Simulation summary

Crystal & Symmetry & System & Theory & Mean atomic volume [Å3/atom] & experiment \\
\hline
SrPd2In & Pmma & +1% biaxial strain in the (001) plane & PBEsol & 22.3 & - \\
tetragonal HfPd$_{2}$Co & P4/mmm, No. 123 & - & PBEsol & 14.4 & - \\
monoclinic C$_{10}$H$_{6}$B$_{2}$F$_{4}$N$_{4}$ & C2/m, No. 12 & at 6 GPa & r2SCAN+rVV10 & 8.4 & C10H6B2F4N4 (C2/m) at ambient pressure: volume 11.02 Å³/atom (295 K, diffraction) \\
cubic mercury telluride & F-43m, No. 216 & -1% biaxial strain in the (110) plane & LAK & 37.5 & unstrained HgTe (F-43m): volume 34.01 Å³/atom (diffraction) \\
rhombohedral HgZn$_{4}$S$_{2}$Se$_{3}$ & R3m, No. 160 & -0.8% biaxial strain in the (10-10) plane & r²SCAN & 22.5 & - \\
Cd2La3YO8 & Amm2 & - & MACE-MPA-0 (machine-learned potential) & 15.8 & - \\
tetragonal FrRb$_{2}$TaTe$_{4}$ & I-42m, No. 121 & I222 order & HSE06 & 47.0 & - \\
In2Ga5P5Sb2 & R3m & - & PET-OMAD-S (machine-learned potential) & 23.9 & - \\
moganite (SiO2) & C2/c & - & SevenNet-0 (machine-learned potential) & 13.9 & volume 12.67 Å³/atom (298 K, diffraction) \\
trigonal silicon diselenide & P-3m1, No. 164 & +1.5% biaxial strain in the (0001) plane & LDA & 20.9 & unstrained SiSe2 (Ibam): volume 28.25 Å³/atom (diffraction) \\
orthorhombic CaInSn$_{4}$ & Immm, No. 71 & - & PBEsol & 26.9 & - \\
triclinic Rb2TeSeS4 & P1, no. 1 & +2.4% strain applied along the [001] axis & HSE06 & 32.8 & - \\
indium monotelluride-II & - & -2.4% uniaxial strain along [111] & AM05 & 29.6 & unstrained InTe (Fm-3m): volume 29.22 Å³/atom (diffraction) \\
Cd4HgSe2Te3 & R3m & at 1 GPa & Stillinger-Weber (force field) & 30.7 & - \\
tetragonal GdCu$_{2}$Ge$_{2}$ & I4/mmm, No. 139 & - & PET-OMat-S (machine-learned potential) & 17.3 & - \\
hexagonal KBeP & P6$_{3}$/mmc, No. 194 & - & PBEsol & 20.3 & - \\
monoclinic Cr$_{3}$Pt$_{7}$ & C2/m, No. 12 & - & PBEsol & 14.3 & - \\
MgSb2O6 & P-31m & - & r²SCAN & 11.6 & MgSb2O6 (P42/mnm): volume 10.97 Å³/atom (diffraction) \\
PtPd15 & P-6m2 & - & SevenNet-l3i5 (machine-learned potential) & 15.5 & - \\
rhombohedral cadmium sulfide & R3m, No. 160 & at 6 GPa & Stillinger-Weber (force field) & 22.8 & CdS (F-43m) at ambient pressure: volume 24.81 Å³/atom (diffraction) \\
monoclinic Cu$_{2}$SnTe$_{3}$ & Cc, No. 9 & P1 order & r²SCAN & 28.7 & - \\
trigonal Sc$_{3}$TiSn$_{2}$N$_{2}$ & P3m1, No. 156 & +0.8% biaxial strain in the (0001) plane & HSE06 & 16.3 & - \\
trigonal Be$_{4}$CdTe$_{5}$ & P3m1, No. 156 & - & HSE06 & 24.6 & - \\
trigonal ZrSn$_{3}$S$_{7}$Te & P3m1, No. 156 & - & rev-vdW-DF2 & 24.0 & - \\
orthorhombic Ba$_{3}$SiSe & Imma, No. 74 & - & PBEsol & 41.6 & - \\
cubic Tl$_{2}$LiGaF$_{6}$ & Fm-3m, No. 225 & - & PET-MAD-S 1.6 (machine-learned potential) & 13.7 & - \\
tetragonal Y$_{3}$O$_{4}$At & P4/mmm, No. 123 & - & PET-MAD-S 1.6 (machine-learned potential) & 18.3 & - \\
tetragonal NaAu$_{5}$Zn & I-4m2, No. 119 & - & MACE-MPA-0 (machine-learned potential) & 19.2 & - \\
Ti2InAl & P4/mmm & +1.6% biaxial strain in the (100) plane & LDA & 16.9 & - \\
trigonal Cd$_{6}$SeTe$_{5}$ & P3m1, No. 156 & - & Stillinger-Weber (force field) & 32.9 & - \\
rhombohedral Rh$_{2}$Pt$_{3}$Cu$_{2}$ & R3m, No. 160 & - & PBEsol & 13.7 & - \\
monoclinic molybdenum diselenide & C2/m, No. 12 & +2.25% biaxial strain in the (100) plane & rVV10 & 21.9 & - \\